IrPdGe [P-62m]
functional: SevenNet-l3i5 (machine-learned potential)
cell volume per atom: 15 Å³/atom

LiMnNi4O8 [I-4m2, tetragonal]
functional: PBE+U
cell volume per atom: 10 Å³/atom

La2RuAlO6 [Fm-3m]
functional: LDA
remark: doubtful
cell volume per atom: 11 Å³/atom

Hf2Zr5N7 [C2/m, monoclinic], ordered, space group C2/m, 38% unlike pairs
functional: r2SCAN
cell volume per atom: 12 Å³/atom

NaZn2Ta3O10 [P4/mmm, tetragonal]
functional: r2SCAN
cell volume per atom: 14 Å³/atom

BaSrZr2S6 [P-6m2], at 1 GPa
functional: PBE
cell volume per atom: 25 Å³/atom

OsAgS3 [R3c]
functional: WC
cell volume per atom: 18 Å³/atom

2H-copper gallium oxide
functional: PBE
cell volume per atom: 11 Å³/atom
experiment: CuGaO2 (R-3m): volume 11.32 Å³/atom (diffraction)

rock-salt sodium bromide
functional: PET-OMAD-S+D3(BJ) (machine-learned potential)
cell volume per atom: 25 Å³/atom
experiment: volume 26.65 Å³/atom (305 K, diffraction)

GeScInSe4 [I-4m2, tetragonal], uniaxial [001] strain of -1%
functional: MACE-MPA-0 (machine-learned potential)
cell volume per atom: 25 Å³/atom

lithium thiogallate [R3m, rhombohedral]
functional: SevenNet-0 (machine-learned potential)
cell volume per atom: 21 Å³/atom
experiment: LiGaS2 (Pna21): volume 20.01 Å³/atom (diffraction)

Rh [Fm-3m]
functional: PBEsol
cell volume per atom: 13 Å³/atom
experiment: volume 13.75 Å³/atom (diffraction)

ZnMnTe2 [R3m, rhombohedral]
functional: PBE
remark: not the ground state
cell volume per atom: 31 Å³/atom

Ti3VSi2Ge2 [Pmmm], -1.6% biaxial strain in the (001) plane
functional: PET-MAD-S 1.6 (machine-learned potential)
cell volume per atom: 15 Å³/atom

Re3B [Cmcm], -1.5% biaxial strain in the (001) plane
functional: CHGNet 0.3.0 (machine-learned potential)
cell volume per atom: 13 Å³/atom
experiment: unstrained Re3B (Cmcm): volume 12.21 Å³/atom (diffraction)

Cd5SSe4 [R3m, rhombohedral]
functional: PET-OMat-S (machine-learned potential)
cell volume per atom: 29 Å³/atom

GaSn [Imm2, orthorhombic]
functional: SevenNet-0 (machine-learned potential)
cell volume per atom: 24 Å³/atom

TaVO5 [P2/m, monoclinic]
functional: PET-MAD-S 1.6 (machine-learned potential)
remark: doubtful: it relaxed to a cell whose proportions differ from the given one's by over 8%
cell volume per atom: 16 Å³/atom
experiment: TaVO5 (Pnma): volume 16.19 Å³/atom (diffraction)

TaW2MoS8 [P3m1, trigonal], uniaxial [1-100] strain of +3%
functional: PBE+D3(BJ)
cell volume per atom: 18 Å³/atom

Ga6PAs5 [Cm, monoclinic]
functional: r2SCAN
cell volume per atom: 22 Å³/atom

AlB2-type vanadium diboride [P6/mmm, hexagonal], uniaxial [1-100] strain of +1.6%
functional: PBEsol
cell volume per atom: 8 Å³/atom
experiment: unstrained VB2 (P6/mmm): volume 7.93 Å³/atom (295 K, diffraction)

Ba [Im-3m]
functional: optB86b-vdW
cell volume per atom: 58 Å³/atom
experiment: volume 62.50 Å³/atom (5 K, diffraction)

ZrWC2 [P-6m2]
functional: PBE
cell volume per atom: 11 Å³/atom

Ge5SSe2Te2 [Cm, monoclinic], (001) plane strained biaxially by -4.5%
functional: PET-OMAD-S (machine-learned potential)
cell volume per atom: 23 Å³/atom

hcp yttrium [P63/mmc, hexagonal], (0001) plane strained biaxially by +2.4%
functional: PET-OMat-S (machine-learned potential)
cell volume per atom: 34 Å³/atom
experiment: unstrained Y (P63/mmc): volume 33.79 Å³/atom (diffraction)

nickel digermanide [P-3m1, trigonal]
functional: MACE-MPA-0 (machine-learned potential)
cell volume per atom: 16 Å³/atom

SiGe3O8 [C2, monoclinic], uniaxial [100] strain of +1%
functional: PBEsol
cell volume per atom: 15 Å³/atom

Pt4Se5Te3 [P3m1, trigonal]
functional: rev-vdW-DF2
cell volume per atom: 22 Å³/atom

KLi6Sc [R-3m, rhombohedral]
functional: PET-OMat-S (machine-learned potential)
cell volume per atom: 28 Å³/atom

anatase titanium dioxide, (110) plane strained biaxially by -3%
functional: GFN1-xTB (tight binding)
cell volume per atom: 10 Å³/atom
experiment: unstrained TiO2 (I41/amd): volume 11.36 Å³/atom (diffraction)

Mg3FeSi2O8 [Pmc21, orthorhombic], (001) plane strained biaxially by +1%
functional: PBEsol
cell volume per atom: 11 Å³/atom

Au8S [Immm, orthorhombic], initial space group: Immm
functional: PBEsol
cell volume per atom: 19 Å³/atom